First-principles data

r²SCAN gives Nb4VRh5 in #123 a volume of 15.2 Å³/atom. PET-OMat-S (machine-learned potential) gives CoNi2InSb in #156 a volume of 15.7 Å³/atom. GGA-PBEsol gives Na2AgTlF6 in #146 (-1% biaxial strain in the (11-20) plane) a volume of 15.0 Å³/atom. vdW-DF2 predicts that CoSn2 in #140 (+1.6% biaxial strain in the (100) plane) has a volume of 21.4 Å³/atom. When unstrained CoSn2 (I4/mcm) is measured, the volume is 18.42 Å³/atom (diffraction). r²SCAN predicts that Au2Sn3Pb in #224 has a volume of 26.0 Å³/atom. EAM (force field) predicts that Pt3CuNiAl3 in #107 (-2% biaxial strain in the (100) plane) has a volume of 14.0 Å³/atom. r²SCAN gives Au3Cu7 in #12 (-1.2% uniaxial strain along [100]) a volume of 13.3 Å³/atom. r²SCAN gives K2PbCd2Te4 in C2/m (-2% uniaxial strain along [100]) a volume of 35.5 Å³/atom. r²SCAN gives YGe2 in #141 (+1% biaxial strain in the (001) plane) a volume of 21.9 Å³/atom. HISS gives Cs2NiF5 in #123 a volume of 21.0 Å³/atom. PET-OMat-S (machine-learned potential) predicts that Fe4CoNi3 in #123 has a volume of 11.2 Å³/atom. GGA-PBEsol predicts that CdZn5S6 in R3 (+4.5% uniaxial strain along [11-20]) has a volume of 20.4 Å³/atom. vdW-DF-C09 gives Sr2CdO3 in I4/mmm a volume of 15.5 Å³/atom. r²SCAN predicts that B2 TiPt in #221 has a volume of 15.8 Å³/atom. In the lab, TiPt (Pm-3m) shows a volume of 16.26 Å³/atom (diffraction). GGA-PBEsol gives BaCaAl4Se4Te4 in C222 (+1.5% uniaxial strain along [010]) a volume of 29.8 Å³/atom. DFT-LDA predicts that Sr2SnI6 in #166 has a volume of 40.5 Å³/atom. r²SCAN predicts that BaC4O4 in #141 has a volume of 17.1 Å³/atom. Experiment gives BaC4O4 (I4/mcm) a volume of 13.94 Å³/atom (diffraction). MACE-MPA-0 (machine-learned potential) gives Au2TeS in Cmc21 a volume of 26.3 Å³/atom. r²SCAN+D3(BJ) predicts that C2F4 in P21/c has a volume of 11.7 Å³/atom. GGA-PBEsol predicts that Cu2GeTe3 in #44 (+0.5% uniaxial strain along [001]) has a volume of 26.2 Å³/atom. r²SCAN gives CaAgBr4 in #140 a volume of 29.0 Å³/atom. DFT-LDA gives Au5PbGe in #123 a volume of 18.9 Å³/atom. PET-MAD-S 1.6 (machine-learned potential) gives Ga5InN6 in #10 a volume of 9.9 Å³/atom. r²SCAN predicts that Ba2LaTaO6 in P21/c has a volume of 16.2 Å³/atom. r²SCAN+D3(BJ) gives C6H10N2O4 in #72 (at 8 GPa) a volume of 6.6 Å³/atom. When C6H10N2O4 (Ibam) at ambient pressure is measured, the volume is 8.17 Å³/atom (293 K, diffraction). r²SCAN gives PtCuPTe2 in #36 (-1% biaxial strain in the (100) plane) a volume of 21.4 Å³/atom. HSE predicts that Ti4MnPd3 in #123 has a volume of 14.8 Å³/atom. DFT-LDA predicts that MgCd2Zn2O5 in #119 has a volume of 12.9 Å³/atom. GGA-PBEsol predicts that Pt3Cu4 in R3m (+1% biaxial strain in the (0001) plane) has a volume of 13.3 Å³/atom. r²SCAN predicts that PbLaAgS2Se in Cmcm has a volume of 26.1 Å³/atom. GFN1-xTB (tight binding) predicts that Ga3Al5PAs7 in #160 (at 4.5 GPa) has a volume of 21.1 Å³/atom. vdW-DF-cx predicts that AsNO2F6 in #12 (at 1 GPa) has a volume of 11.6 Å³/atom.